Ba2(NO3)(OH)3 (P-62m): theory against experiment

Volume. Calculations give 13.2 Å³/atom with PET-MAD-S 1.6 (machine-learned potential), 12.88 Å³/atom with DFT (PBEsol), 13.79 Å³/atom with SevenNet-0 (machine-learned potential), 13.3 Å³/atom with PBE+D3, 13.68 Å³/atom with PBE+D4, 13.4 Å³/atom with hybrid DFT (HSE06), 13.28 Å³/atom with rSCAN, 12.75 Å³/atom with WC, 13.24 Å³/atom with DFT (r2SCAN), 12.96 Å³/atom with r2SCAN+rVV10, 13.82 Å³/atom with MACE-MPA-0 (machine-learned potential), 13.18 Å³/atom with rev-vdW-DF2, 13.71 Å³/atom with DFT (PBE) and 13.4 Å³/atom with PBE+D3(BJ). In the lab it is 13.09 Å³/atom (150 K, diffraction).

Lattice constant c. Calculations give 3.758 Å with DFT (PBEsol), 3.801 Å with DFT (r2SCAN) and 3.831 Å with DFT (PBE). In the lab it is 3.803 Å (single crystal, single-crystal X-ray diffraction).

Lattice constant a. Calculations give 6.933 Å with DFT (r2SCAN), 7.028 Å with DFT (PBE) and 6.891 Å with DFT (PBEsol). In the lab it is 6.907 Å (single crystal, single-crystal X-ray diffraction).